| Compound | Space group | Case | Method | Computed energy gap [eV] | experimental value |
|---|---|---|---|---|---|
| potassium scandium tin oxide (KScSn2O6) | P4/mmm | - | DFT-HSE06 | 2.67 | - |
| trirutile magnesium antimonate | - | - | HSEsol | 2.89 | optical gap 4.3 eV (powder, optical) |
| aluminum indium nitride (Al2InN3) | Cmc21 | +3% biaxial strain in the (001) plane, other dimensions held | GLLB-SC | 3.09 | - |
| In3AlP3As | P3m1 | +1.5% uniaxial strain along [0001] | DFT-HSE06 | 1.25 | - |
| Fe-Pt-Ni compound FePtNi2 | R-3m | -1% uniaxial strain along [0001] | DFT-PBEsol | 0.00 | - |
| Sn9Si3O16 | C222 | - | DFT-PBEsol | 1.09 | - |
| hafnium lead germanide (HfPb4Ge5) | I-4 | - | LAK | 0.00 | - |
| gallium aluminum arsenide (GaAlAs2) | P3m1 | - | DFT-r2SCAN | 1.21 | - |